Crystal & Space group & Case & Theory & Remark & Result & measured \\
\hline
rutile IrO₂ & - & - & optB86b-vdW & - & average DOS within approximately ±0.4 eV of the Fermi level 0.473 states/eV per atom & - \\
URuAl & P-62m & neutral Ru vacancy (next to 6 Al and 3 U), 27-atom cell, from the pure elements & GGA-PBEsol & - & E_f 2.3 eV & - \\
V₆IrNi & Pm3̄ & Mn replacing Ni, substituted fraction x = 1/4 & PET-OMat-S (machine-learned potential) & - & substitution energy -0.2 eV & - \\
Mg₂AgGaTe₄ & I4̄2m & Al replacing Ga, substituted fraction x = 1/4 & HSE & - & calculated max. energy gap near EF 2.188 eV; calculated ε(lowest unoccupied) − ε(highest occupied) 2.188 eV & - \\
Sc₂GaAl₂N₅ & R3m & Ge replacing Al (site 2 of 2), substituted fraction x = 1/8 & HSE & - & calculated max. energy gap near EF 2.171 eV; calculated ε(lowest unoccupied) − ε(highest occupied) 0.000 eV & - \\
BaPd₂P₄ & I4/mmm & O replacing P, substituted fraction x = 1/16 & WC & - & average DOS within approximately ±0.4 eV of the Fermi level 0.265 states/eV per atom & - \\
BaSrCuAsO & Pm & - & SOGGA11 & - & electron effective mass 0.90 m₀ & - \\
Pd₂S₃ & Pmmn & neutral interstitial H, 30 atoms/cell & r²SCAN+D3(BJ) & - & largest host-atom relaxation distance 0.083 Å & - \\
double perovskite Ba₂CoWO₆ & - & - & SCAN & - & magnetization M 0.3 μB per atom & saturation moment per atom 0.21 μB (in a saturating field, 1.6 K, pulsed-field magnetization) \\
Sr₂VN₃ (001) surface & C2/c & 18.3-Å-thick slab & GGA-PBEsol & - & E_surf 1.0 J m-2 & - \\
CaPt₂GaSi (100) surface & P4/nmm & 8.3-Å-thick slab & PET-MAD-S 1.6 (machine-learned potential) & - & E_surf 1.1 J m-2 & - \\
KBaSb (110) surface & F4̄3m & 14.4-Å-thick slab & r²SCAN & - & ionization potential 3.1 eV & - \\
Sr₂FeNbO₆ (010) surface & P2₁/c & 11.1-Å-thick slab & r²SCAN & not the ground state & ionization potential 5.2 eV & - \\
Ba2V3O9 & P21 & - & GGA-PBEsol & - & maximum site-projected spin moment 0.713 μ_B & - \\
CsNa₂F₃ & Immm & Br replacing F (6-fold site), substituted fraction x = 1/15 & GGA-PBEsol & - & substitution energy 2.4 eV & - \\
LaCo₂Zn₅ & - & (010) slab, ~7 Å thick, indexed on the ordered crystal's axes & HSEsol & doubtful & electron work function 4.0 eV & - \\